Calculated properties

At the PET-OMat-S (machine-learned potential) level, La2Sb [I4/mmm] shows a formation energy of -0.90 eV/atom. Measurements on it find a formation enthalpy of -293.8 kJ/mol (300 K, direct-reaction isoperibol calorimetry).